{"formula": "Ni3PdInBi", "sg": "P-6m2", "xc": "OFR2", "remark": "doubtful: it includes the strain energy of another functional's geometry", "formation energy per atom [eV/atom]": 0.08}
{"formula": "Ti4S5Te3", "sg": "Pm", "xc": "HSE06+D3(BJ)", "remark": "doubtful: it includes the strain energy of another functional's geometry", "formation energy per atom [eV/atom]": -1.27}
{"formula": "calcium fluoride", "sg": "Fm-3m", "case": "(110) in-plane biaxial strain of -1.5%", "xc": "HSE06", "theoretical direct gap Eg,dir [eV]": 9.660, "directional harmonic mean hole mass ⟨1/mh*⟩⁻¹ [m₀]": 1.852, "ΔE vs. the undeformed cell [meV per atom]": 2.891, "average in-plane stress (tensile positive) [GPa]": -2.318, "measured": "unstrained CaF2 (Fm-3m): smallest direct gap 12.1 eV (far-UV reflectance)"}
{"formula": "Mg2Sc2Co", "sg": "I4/mmm", "xc": "PBEsol", "theoretical energy band gap [eV]": 0.00}
{"formula": "NbW6Al", "sg": "P4/mmm", "case": "(001) in-plane biaxial strain of +0.8%", "xc": "r2SCAN", "strain component in the direction normal to (001) [%]": -0.835}
{"formula": "Bi2O2ClBr", "case": "nanosheet, isotropic in-plane strain of -1%", "xc": "r2SCAN", "electron affinity (EA) [eV]": 4.53}
{"formula": "Rb2LiCrH6", "sg": "P-3m1", "xc": "PBEsol", "unit cell dimension a [Å]": 5.882, "length of lattice vector c [Å]": 4.954, "ρ [g/cm³]": 2.640, "mean nearest-neighbor separation [Å]": 2.003}
{"formula": "zirconium triselenide", "sg": "P2_1/m", "case": "(001) in-plane biaxial strain of +2%", "xc": "r2SCAN+D3(BJ)", "strong-absorption edge at α = 10 × 10⁴ cm⁻¹ [eV]": 1.851, "reflectance at 589 nm [%]": 31.20, "optical constant n at 589 nm": 3.409, "optical extinction coefficient at a wavelength of 589 nm": 0.618, "optical constant n at 193 nm": 1.526, "optical extinction coefficient at a wavelength of 193 nm": 2.140}
{"formula": "Pt3PdCo4", "sg": "P4mm", "xc": "PBEsol+DMFT", "largest screened d-shell local moment in the paramagnetic phase [μ_B]": 1.373, "maximum equal-time d-shell moment [μ_B]": 1.818, "quasiparticle mass renormalisation": 2.906}
{"formula": "Ba2MnO3", "sg": "P-3m1", "xc": "HSE06", "max. atomic spin moment ms [μ_B]": 4.597}
{"formula": "Al2SSeTe", "sg": "P1", "case": "P1 configuration, 62% heteroatomic pairs", "xc": "PET-OMat-S (machine-learned potential)", "Voigt–Reuss–Hill shear modulus [GPa]": 17.15, "Young's modulus E in the Hill approximation [GPa]": 41.91, "highest Γ-point phonon frequency of the simulation cell [cm-1]": 413.0, "energy relative to the Cm ordering [meV per atom]": -10.89, "VRH Poisson's ratio": 0.222, "longitudinal sound velocity vl (polycrystalline) [km/s]": 3.683}
{"formula": "FeZnTi2O6", "sg": "R3", "xc": "PET-OMat-S (machine-learned potential)", "C44 [GPa]": 22.63, "VRH Poisson's ratio": 0.386, "longitudinal sound velocity vl (polycrystalline) [km/s]": 6.747, "shear sound speed (polycrystalline) [km/s]": 2.911, "elastic Debye temperature θD [K]": 442.6}
{"formula": "LaMnIn5", "sg": "P4/mmm", "case": "(100) in-plane biaxial strain of +0.5%", "xc": "r2SCAN", "remark": "doubtful", "volume [Å^3/atom]": 25.4}
{"formula": "molybdenum oxydibromide", "sg": "C2/m", "xc": "GAM", "electronic DOS in a window of about ±0.2 eV centered on the Fermi energy [states/eV per atom]": 0.416}
{"formula": "Fe4IrCoSi2", "sg": "P-4m2", "xc": "HSE06", "electronic DOS in a window of about ±0.2 eV centered on the Fermi energy [states/eV per atom]": 0.162, "spin polarisation near the Fermi level [%]": 79.92, "max. atomic spin moment ms [μ_B]": 3.173}
{"formula": "InGa5P2Sb4", "sg": "P3m1", "case": "(0001) in-plane biaxial strain of +0.75%", "xc": "r2SCAN", "ΔE vs. the undeformed cell [meV per atom]": 1.122, "average in-plane stress (tensile positive) [GPa]": 0.960}
{"formula": "Ga3Se3S", "sg": "R-3m", "xc": "LDA", "electronic DOS in a window of about ±0.4 eV centered on the Fermi energy [states/eV per atom]": 0.271, "Voigt–Reuss–Hill shear modulus [GPa]": 20.75, "Young's modulus E in the Hill approximation [GPa]": 56.77, "C11 [GPa]": 103.8, "C12 [GPa]": 53.53, "C13 [GPa]": 52.13}
{"formula": "Ti2Se", "sg": "P6_3/mmc", "xc": "PET-MAD-S 1.6 (machine-learned potential)", "volume [Å^3/atom]": 17.4, "measured": "Ti2Se (Pnnm): volume 16.46 Å³/atom (diffraction)"}
{"formula": "VCu7", "sg": "Fm-3m", "xc": "HSE06", "formation energy per atom [eV/atom]": 0.06}
{"formula": "RbTiBr3", "sg": "P6_3/mmc", "case": "(11-20) in-plane biaxial strain of -1.6%", "xc": "PBEsol", "unit cell dimension a [Å]": 7.498, "length of lattice vector c [Å]": 5.683, "ρ [g/cm³]": 4.413, "mean nearest-neighbor separation [Å]": 2.807, "minimum distance from Rb to its nearest neighbors [Å]": 3.541, "maximum first-shell Rb–neighbour separation r_max [Å]": 3.833, "measured": "unstrained RbTiBr3 (P63/mmc): a = 7.527, c = 6.316 Å (experimental cell quoted from ICSD 154257)"}
{"formula": "K3Na2AuO2Te", "sg": "P-4m2", "case": "+2% (001) biaxial strain, out-of-plane dimension fixed", "xc": "HSE06", "mean nearest-neighbor separation [Å]": 2.509, "minimum distance from O to its nearest neighbors [Å]": 1.997, "maximum first-shell O–neighbour separation r_max [Å]": 1.997}
{"formula": "Cu2Al3", "sg": "P-3m1", "case": "+1.6% biaxial strain in the (10-10) plane", "xc": "r2SCAN", "electronic DOS in a window of about ±0.2 eV centered on the Fermi energy [states/eV per atom]": 0.232, "ΔE vs. the undeformed cell [meV per atom]": 4.999, "average in-plane stress (tensile positive) [GPa]": 3.466}
{"formula": "Nb4GaC2", "sg": "R-3m", "xc": "PBEsol", "formation energy per atom [eV/atom]": -0.55}
{"formula": "UCoGa5", "sg": "P4/mmm", "xc": "PBEsol", "volume [Å^3/atom]": 16.6, "measured": "volume 17.21 Å³/atom (diffraction)"}
{"formula": "Mn", "sg": "P63/mmc", "case": "at 15 GPa", "xc": "r2SCAN", "electronic DOS in a window of about ±0.2 eV centered on the Fermi energy [states/eV per atom]": 1.174}
{"formula": "HfZrPt2Pd4", "sg": "P4/mmm", "case": "-1.6% biaxial strain in the (110) plane", "xc": "r2SCAN", "ΔE vs. the undeformed cell [meV per atom]": 8.313, "average in-plane stress (tensile positive) [GPa]": -5.387}
{"formula": "SrCaAg2O4", "sg": "C2/c", "xc": "HSE06", "volume [Å^3/atom]": 14.5}
{"formula": "silicon tetrafluoride", "sg": "C2/c", "xc": "PET-OMAD-S+D3(BJ) (machine-learned potential)", "remark": "doubtful: it relaxed to a cell whose proportions differ from the given one's by over 8%", "volume [Å^3/atom]": 15.0, "measured": "SiF4 (I-43m): volume 15.83 Å³/atom (diffraction)"}
{"formula": "CrCoF6", "sg": "R-3", "xc": "r2SCAN+rVV10", "max. atomic spin moment ms [μ_B]": 3.055}
{"formula": "Ti2Ru3IrCo2", "sg": "Pmm2", "xc": "r2SCAN", "electronic DOS in a window of about ±0.2 eV centered on the Fermi energy [states/eV per atom]": 0.959, "spin polarisation near the Fermi level [%]": -14.78, "max. atomic spin moment ms [μ_B]": 1.782}
{"formula": "Sn2C13Si", "sg": "P3m1", "xc": "PET-OMat-S (machine-learned potential)", "remark": "without LO-TO splitting", "top zone-centre optical mode [cm-1]": 1227}
{"formula": "B19 NbPt", "case": "shear strain of +3.6% between the [010] and [001] directions", "xc": "r2SCAN", "mean nearest-neighbor separation [Å]": 2.774, "minimum distance from Pt to its nearest neighbors [Å]": 2.774, "maximum first-shell Pt–neighbour separation r_max [Å]": 2.965}